We ran PBEsol+D3(BJ) on Sb2Se2Te [R3m] and found that its calculated largest energy gap near the Fermi level is 0.500 eV and its calculated E_gap (HOMO-LUMO) is 0.500 eV.
We ran mBJ on Rb2TeSe2 [Cc] and found that its calculated largest energy gap near the Fermi level is 1.298 eV and its calculated E_gap (HOMO-LUMO) is 1.298 eV.
In the lab, undoped Mg2SiO4 (forsterite, Pnma) shows a band gap of 7.8 eV. When a Sb dopant on a Mg site (SbMg) in Mg2SiO4 [Fd-3m] (1 in 16) is calculated with hybrid DFT (HSE06) (remark: doubtful), the calculated largest energy gap near the Fermi level is 1.779 eV.
Experiment gives undoped CdO (Fm-3m) an optical gap of 2.5 eV (direct). We ran PBEsol0 on a neutral O-site vacancy (VO) (site 1 of 2) in CdO [Pmmn] (24-atom cell) and found that its calculated largest energy gap near the Fermi level is 1.469 eV and its calculated E_gap (HOMO-LUMO) is 1.469 eV.
We ran HISS on In7NP6 [Imm2] and found that its calculated largest energy gap near the Fermi level is 0.807 eV and its calculated E_gap (HOMO-LUMO) is 0.807 eV.
As measured, undoped Ag3AsO4 (P-43n) has a band gap of 1.6 eV (powder). When a Se dopant on an O site (SeO) (2-fold site) in Ag3AsO4 [P-1] (1 in 16) is calculated with hybrid DFT (HSE06), the calculated largest energy gap near the Fermi level is 1.246 eV and the calculated E_gap (HOMO-LUMO) is 1.246 eV.
We ran rVV10 on InHS [P-1] and found that its calculated largest energy gap near the Fermi level is 1.292 eV and its calculated E_gap (HOMO-LUMO) is 1.292 eV.
When a neutral Ga-site vacancy (VGa) in GaAlBN3 [P2_1] (36-atom cell) is calculated with DFT (r2SCAN), the calculated largest energy gap near the Fermi level is 3.154 eV and the calculated E_gap (HOMO-LUMO) is 0.189 eV.
When a neutral Te-on-S antisite (site 2 of 3) in Pb2Cd2S3Te [Pm] (32-atom cell) is calculated with DFT (r2SCAN), the calculated largest energy gap near the Fermi level is 1.171 eV and the calculated E_gap (HOMO-LUMO) is 1.171 eV.
We ran PBEsol0 on an Y dopant on a La site (YLa) in RbK2LaBr6 [R3] (1 in 4) and found that its calculated largest energy gap near the Fermi level is 6.445 eV and its calculated E_gap (HOMO-LUMO) is 6.445 eV.
Experimentally, LaSe2 (P21/c) has a band gap of 1.06 eV (film, optical transmission). We ran DFT (r2SCAN) on an As dopant on a Se site (AsSe) (next to 4 La and 1 Se) in LaSe2 [C2/m] (1 in 16) and found that its calculated largest energy gap near the Fermi level is 0.922 eV and its calculated E_gap (HOMO-LUMO) is 0.105 eV.
We ran hybrid DFT (HSE06) on a neutral Zn-site vacancy (VZn) (site 2 of 5) in CdZn5SSe5 [Cm] (36-atom cell) and found that its calculated largest energy gap near the Fermi level is 2.016 eV.
In the lab, undoped Ga2S3 (monoclinic, Cc) shows a band gap of 3.05 eV (single crystal, 300 K, thermoreflectance). We ran hybrid DFT (HSE06) on Na substituting for Ga (site 2 of 2) in monoclinic Ga2S3 [Cc] (1 in 12) and found that its calculated largest energy gap near the Fermi level is 2.626 eV and its calculated E_gap (HOMO-LUMO) is 2.626 eV.
We ran hybrid DFT (HSE06) on a Hf dopant on an Y site (HfY) (site 1 of 2) in La3YO6 [R-3] (1 in 4) and found that its calculated largest energy gap near the Fermi level is 5.000 eV and its calculated E_gap (HOMO-LUMO) is 0.000 eV.
We ran rMS-RPBEl on neutral Al on the In site (AlIn) (site 1 of 2) in Sc4In2AlN7 [Imm2] (28-atom cell) and found that its calculated largest energy gap near the Fermi level is 1.502 eV and its calculated E_gap (HOMO-LUMO) is 1.502 eV.
We ran DFT (r2SCAN) on an Au dopant on a vanadium site (Au_V) in MgVO3 [Cmcm] (25% Au) (remark: doubtful) and found that its calculated largest energy gap near the Fermi level is 0.896 eV.
Experimentally, undoped CaIn2O4 (orthorhombic, Pnma) has a band gap of 3.88 eV (powder, diffuse reflectance). We ran DD-RSH-CAM on a neutral O-site vacancy (VO) (next to 2 Ca and 3 In) in CaIn2O4 [Cmcm] (28-atom cell) (remark: doubtful) and found that its calculated largest energy gap near the Fermi level is 2.267 eV.
We ran hybrid DFT (HSE06) on Pb3SnS4 [P2_1/m] and found that its calculated largest energy gap near the Fermi level is 1.123 eV and its calculated E_gap (HOMO-LUMO) is 1.123 eV.
We ran DFT (r2SCAN) on a Ge dopant on a P site (GeP) (next to 3 Ga and 1 In) in InGa3P2As2 [R3m] (1 in 8) and found that its calculated largest energy gap near the Fermi level is 0.669 eV and its calculated E_gap (HOMO-LUMO) is 0.000 eV.
When NaTl2MnCl6 [I4/m] is calculated with r2SCAN50 (remark: doubtful), the calculated largest energy gap near the Fermi level is 4.116 eV.
When SrTiO3 (I4/mcm) is measured, the band gap is 3.26 eV (perovskite, single crystal, 3 K, optical absorption). When tetragonal SrTiO3 [I4/mcm] is calculated with B3LYP, the calculated largest energy gap near the Fermi level is 3.639 eV and the calculated E_gap (HOMO-LUMO) is 3.639 eV.
We ran hybrid DFT (HSE06) on Ge substituting for C in AgNCO [R-3] (8.33% Ge) and found that its calculated largest energy gap near the Fermi level is 2.975 eV and its calculated E_gap (HOMO-LUMO) is 2.975 eV.
When a neutral F-site vacancy (VF) in LiF2H [R-3m] (32-atom cell) is calculated with PBEsol0, the calculated largest energy gap near the Fermi level is 4.840 eV, the calculated E_gap (HOMO-LUMO) is 4.840 eV, the net spin magnetization integrated over the cell is 1 Bohr magnetons and the largest local magnetic moment (spin contribution) is 0.317 Bohr magnetons.
When N substituting for O (next to 1 Fe and 3 Ti) in FeTi2O5 [Cmcm] (1 in 30) is calculated with r2SCAN+rVV10, the calculated largest energy gap near the Fermi level is 0.938 eV and the calculated E_gap (HOMO-LUMO) is 0.000 eV.
We ran hybrid DFT (HSE06) on a neutral interstitial H atom (H_i) in W2VReS8 [Imm2] (24-atom cell) and found that its calculated largest energy gap near the Fermi level is 0.670 eV and its calculated E_gap (HOMO-LUMO) is 0.000 eV.
We ran DFT (r2SCAN) on Ag2AlAsS4 [P1] and found that its calculated largest energy gap near the Fermi level is 1.653 eV and its calculated E_gap (HOMO-LUMO) is 1.653 eV.
When a neutral Cu-site vacancy (VCu) in SrCuF4 [I4/mcm] (24-atom cell) is calculated with DFT-PBEsol, the calculated largest energy gap near the Fermi level is 4.330 eV and the calculated E_gap (HOMO-LUMO) is 0.000 eV.
We ran rVV10 on Na substituting for Sr in SrBi2O4 [C2/m] (1 in 4) and found that its calculated largest energy gap near the Fermi level is 2.243 eV and its calculated E_gap (HOMO-LUMO) is 0.178 eV.
When a neutral interstitial F atom (F_i) in BaCoSe2O8 [R-3] (36-atom cell) is calculated with DD-RSH-CAM (remark: doubtful), the calculated largest energy gap near the Fermi level is 4.637 eV.
When CuBC4N4 [P-43m] is calculated with DFT (LDA), the calculated largest energy gap near the Fermi level is 3.446 eV and the calculated E_gap (HOMO-LUMO) is 3.446 eV.
In the lab, MgCu2SiS4 (Pmn21) shows a band gap of 3.2 eV (powder, UV/Vis/NIR diffuse reflectance). When MgCu2SiS4 [Pmn21] is calculated with r2SCAN0, the calculated largest energy gap near the Fermi level is 4.080 eV and the calculated E_gap (HOMO-LUMO) is 4.080 eV.
When a Se dopant on a Br site (SeBr) in KSrBr3 [R-3] (4.17% Se) is calculated with hybrid DFT (HSE06), the calculated largest energy gap near the Fermi level is 2.858 eV, the calculated E_gap (HOMO-LUMO) is 1.925 eV, the net spin magnetization integrated over the cell is 1 Bohr magnetons and the largest local magnetic moment (spin contribution) is 0.774 Bohr magnetons.